Simulation summary

According to DFT (r2SCAN), Na5CoO4F2 (P-1) has a theoretical band gap of 1.3 eV.
At the hybrid DFT (HSE06) level, ordered Ge0.2Si0.8 (I41/a) shows a theoretical band gap of 1.1 eV. When Ge0.2Si0.8 (alloy, amorphous) is measured, the optical gap is 1.62 eV (film, hydrogenated (a-Si1-xGex:H), glow discharge).
At the DD-r2SCANH with spin-orbit coupling level, CuP2 (P21/c) shows a theoretical band gap of 1.4 eV. In experiments on it, the band gap is 1.51 eV (optical absorption edge at room temperature).
At the hybrid DFT (HSE06) level, BaMgF4 (Cmc21) shows a theoretical band gap of 9.2 eV. In the lab, BaMgF4 (Cmc21) shows an optical gap of 9.5 eV (absorption onset from transmission and excitation spectra).
According to hybrid DFT (HSE06), Ag2MgCl4 (Cmmm) has a theoretical band gap of 3.0 eV.
According to r2SCAN+U, Mn2FeWO6 (P1) has a theoretical band gap of 1.7 eV.
According to hybrid DFT (HSE06), BaAl2Te4 (I422) has a theoretical band gap of 2.2 eV.
At the DFT (r2SCAN) level, Li7VN4 (P42/nmc) shows a theoretical band gap of 2.6 eV.
According to hybrid DFT (HSE06), Bi2CoIrSe2 (P21) has a theoretical band gap of 0.9 eV.
At the DFT (PBE) level, TiNb3 (P4/mmm) shows a theoretical band gap of 0.0 eV.
According to DFT (PBE), NbMoB4 (P6/mmm) has a theoretical band gap of 0.0 eV.
According to r2SCAN+U, SrFeO4 (Pnma) has a theoretical band gap of 1.8 eV.
According to r2SCANh, monoclinic ZrO2 has a theoretical band gap of 5.0 eV. In experiments on it, the band gap is 5.5 eV.
According to GW (G0W0@r2SCAN), KNaAl2H8 (R-3) has a theoretical band gap of 8.1 eV.
According to hybrid DFT (HSE06), Ti2FeNiSb2 (R3m) has a theoretical band gap of 1.5 eV.
According to GW (G0W0@HSE06), K2PdBrF3 (Pma2) has a theoretical band gap of 5.3 eV.
At the hybrid DFT (HSE06) level, Pb2LaSbO6 (R3) shows a theoretical band gap of 4.1 eV.
According to HSEsol, BaHfTe3 (Pnma) has a theoretical band gap of 0.8 eV.
At the hybrid DFT (HSE06) level, cubic K2SiF6 (Fm-3m) shows a theoretical band gap of 9.9 eV. Experimentally, it has an optical gap of 9.6 eV (powder, 7.3 K, exciton peak in synchrotron VUV luminescence excitation spectrum).
According to hybrid DFT (HSE06), CeSnI6 (P-31c) has a theoretical band gap of 0.9 eV.
According to hybrid DFT (HSE06), KLi2As (Pmmn) has a theoretical band gap of 1.4 eV.
At the r2SCAN+rVV10 level, Cs2TlGdTe4 (I-42m) shows a theoretical band gap of 1.5 eV.
According to DFT (r2SCAN), U2ReOs (Pmm2) has a theoretical band gap of 0.0 eV.
At the DFT (r2SCAN) level, Ti2MoSi2 (P4/mbm) shows a theoretical band gap of 0.0 eV.
According to hybrid DFT (HSE06), LiY3As2Se2 (R-3m) has a theoretical band gap of 0.5 eV.
At the r2SCAN+rVV10 level, Nb3SbTe3 (P63/m) shows a theoretical band gap of 0.0 eV.
According to DD-r2SCANH with spin-orbit coupling, BaLuHgF7 (I4mm) has a theoretical band gap of 6.8 eV.
According to hybrid DFT (HSE06), Na2MgF4 (Fd-3m) has a theoretical band gap of 8.6 eV.
According to hybrid DFT (HSE06), Cs2LaTe2Cl (P-3m1) has a theoretical band gap of 2.5 eV.
According to DFT (r2SCAN), GdCo2Ni4Si4 (C2/m) has a theoretical band gap of 0.0 eV.
According to r2SCAN+rVV10, Cs2GeI2Br4 (I4/mmm) has a theoretical band gap of 0.3 eV.
At the hybrid DFT (HSE06) level, ArBeB2O3F2 (R32) shows a theoretical band gap of 9.2 eV.